With r2SCAN meta-GGA, we obtain for NbFe4Si2 (310) [P42/mnm] a surface energy of 2.18 J/m2.
With r2SCAN meta-GGA, we obtain for ZrRuO4 [P-1] a formation energy of -2.38 eV/atom.
Calculations on SeO [Ama2] with r2SCAN+rVV10 yield a calculated band gap of 0.00 eV.
Calculations on AlSb with diffusion Monte Carlo on cohesion (with LDA's fixed nodes) yield a cohesive energy by diffusion Monte Carlo of 3.36 eV per atom. When it is measured, the cohesive energy is 3.6 eV per atom.
With r2SCAN with spin-orbit coupling, self-consistent, we obtain for PuNi3-type ThFe3 a self-consistent anisotropy constant K in r2SCAN of 1.57 MJ/m³ and a self-consistent anisotropy energy per magnetic atom in r2SCAN of 0.214 meV.
Calculations on TaS3 [P-1] with r2SCAN+rVV10 yield a magnetic moment of 0.00 μB/atom.
With r2SCAN+rVV10, we obtain for Ge3TaSb23Se43 [R3] an exfoliation energy of 7.3 meV/Å², a depth of a free layer's highest filled level below the vacuum's of 5.61 eV, a net moment of a free layer of 0 μB per nm², a calculated excess of a free layer's band gap over the crystal's of 0.09 eV and a step in the vacuum level across a free layer of 0.08 eV.
Calculations on HfFeZn2 [Pnma] with r2SCAN meta-GGA yield a density of 10.07 g/cm³, an energy above competing phases of 24 meV/atom, a cohesive energy of 3.70 eV/atom and a states at Fermi level of 0.45 per eV per atom.
With r2SCAN meta-GGA, we obtain for paramontroseite VO2 [Pnma] a density of 4.35 g/cm³, an energy above competing phases of 68 meV/atom, a cohesive energy of 6.02 eV/atom and a states at Fermi level of 0.41 per eV per atom. Experiment gives it a density of 4 g/cm³ (paramontroseite, orthorhombic). Experiment gives VO2 (P21/c) a cohesive energy of 5.96 eV per atom (heats of formation).
Calculations on CoHfS3 [P21/m] with HSE06+D3 (remark: the magnetic order is undecided) yield a largest atomic moment of 2.52 μB and a magnetisation of 0.00 T.
With r2SCAN meta-GGA, we obtain for Zr2CS2 [P-3m1] a volume of 19.2 Å³/atom.
With r2SCAN meta-GGA, we obtain for Cr4AlB4 [Immm] (spin-restricted) a bulk modulus of 273 GPa.
With r2SCAN+rVV10, we obtain for BiCuVO6 [P-1] (remark: the magnetic order is undecided) a largest atomic moment of 0.56 μB, a magnetisation of 0.03 T, a size of the spin polarisation at Fermi level of 92 % and a lead of parallel spins over the best other order of 1 meV per magnetic atom.
Calculations on Fe6Zn [R-3m] with r2SCAN meta-GGA yield a volume of 12.0 Å³/atom.
Calculations on Sc3HfFePd3Sb4 [R3m] with r2SCAN+rVV10 yield a shear modulus of 57 GPa and a Young's modulus of 147 GPa.
Calculations on half-Heusler YAuSn [F-43m] with HSE06 hybrid DFT yield a calculated least direct gap of 1.45 eV.
Calculations on Fe3IrPd2 [Cmmm] with r2SCAN meta-GGA yield a largest atomic moment of 3.32 μB, a magnetisation of 0.00 T, a size of the spin polarisation at Fermi level of 0.00 % and a lead of parallel spins over the best other order of -33 meV per magnetic atom.
Calculations on In2GeSe5 [Cmc21] with r2SCAN+rVV10 yield a density of 5.14 g/cm³, an energy above competing phases of 21 meV/atom and a cohesive energy of 3.37 eV/atom.
Calculations on Zn3InGaN4 [P1] with r2SCAN meta-GGA yield a calculated band gap of 0.07 eV.
With r2SCAN meta-GGA, we obtain for Li2CoN [P-3m1] a largest atomic moment of 1.47 μB, a magnetisation of 0.00 T and a lead of parallel spins over the best other order of -234 meV per magnetic atom.
With HSE06 hybrid DFT, we obtain for NaBrO3 [R3c] a calculated least direct gap of 5.49 eV.
With r2SCAN+rVV10, we obtain for SrP2O6 [P21] a density of 3.26 g/cm³, an energy above competing phases of 15 meV/atom and a cohesive energy of 5.66 eV/atom. As measured, SrP2O6 (amorphous) has a density of 3.15 g/cm³ (melt-quenched glass).
Calculations on GaCrMoTe4 [R3m] with r2SCAN+rVV10 yield a volume of 25.8 Å³/atom.
Calculations on BiCuP2Se6 [R-3] with HSE06 hybrid DFT yield a calculated band gap of 1.74 eV. Experimentally, BiCuP2Se6 (P-31c) has a band gap of 1.2 eV (powder, 295 K, diffuse reflectance).